FeBi2ScO6 (No. 146), +1% equibiaxial strain in (0001) / SevenNet-l3i5 (machine-learned potential) / average volume per atom 13.6 Å³ per atom
VNbN2 (No. 156), +2% uniaxial strain parallel to [1-100] / DFT-PBEsol / avg. Fermi velocity v_F 2.627 10⁵ m/s
Ga4TeSe2S (No. 156) / PBE+D2 / calculated minimum direct band gap 0.589 eV
B2 ScAl (Pm-3m) / DFT-PBE / compression modulus 76 GPa
TiSiN2O (No. 9), +1.2% equibiaxial strain in (001) / DFT-PBEsol / average volume per atom 14.3 Å³ per atom
hexagonal cadmium sulfide, under +2.25% shear between [0001] and [1-100] / Stillinger-Weber (force field) (remark: without LO-TO splitting) / highest phonon wavenumber at q = 0 (without LO–TO splitting) 385 cm-1; vs lab value: CdS (F-43m): highest zone-centre phonon = 246 cm⁻¹ (film, 4.1 nm, 100 K, in situ resonant Raman)
Ti2SiCN2 (No. 156) / PET-OMat-S (machine-learned potential) / lowest q = 0 optical phonon frequency ν_opt (minus sign if imaginary) 86.92 cm-1
Ga2Zn2Au (No. 37), -1.5% equibiaxial strain in (010) / DFT-PBE / average volume per atom 17.9 Å³ per atom
ordered Si0.5Ge0.5 (No. 12), +1.5% biaxial (100) strain at constant perpendicular cell length / DFT-PBEsol / calculated minimum direct band gap 0.349 eV
NiCoGeSi (No. 25) / DFT-PBEsol / electronic density of states near the Fermi level (within about 0.2 eV) 0.523 states/eV per atom / avg. Fermi velocity v_F 3.147 10⁵ m/s
WNbTe3S, 2D form / DFT-PBE / calculated band gap 0.00 eV
ordered Al0.5Ga0.5N (No. 123) / DFT-PBEsol / lattice constant a 2.927 Å / unit cell dimension c 4.143 Å / density 5.834 g/cc / average nearest-neighbour interatomic distance 2.070 Å / shortest Al–neighbor distance in the first coordination shell 2.070 Å / distance from Al to its farthest first-shell neighbor 2.071 Å
Ga2B3N3P2 (No. 8), at 5 GPa / DFT-PBE / average volume per atom 10.2 Å³ per atom
Zr6CN5 (No. 10) / PET-OMat-S (machine-learned potential) / lowest q = 0 optical phonon frequency ν_opt (minus sign if imaginary) 129.8 cm-1
ordered Nb0.5Ta0.5W (No. 10) / DFT-r2SCAN / lattice constant a 2.805 Å / b-axis length 4.554 Å / unit cell dimension c 5.340 Å / density 15.85 g/cc / average nearest-neighbour interatomic distance 2.787 Å / conventional unit-cell parameter β 99.89 degrees
W4S3Se5 (Cm), Cm order with 40% unlike pairs / PBE+D3(BJ) / energy measured from that of the Cm ordering with an unlike-pair fraction of 50% 2.537 meV atom⁻¹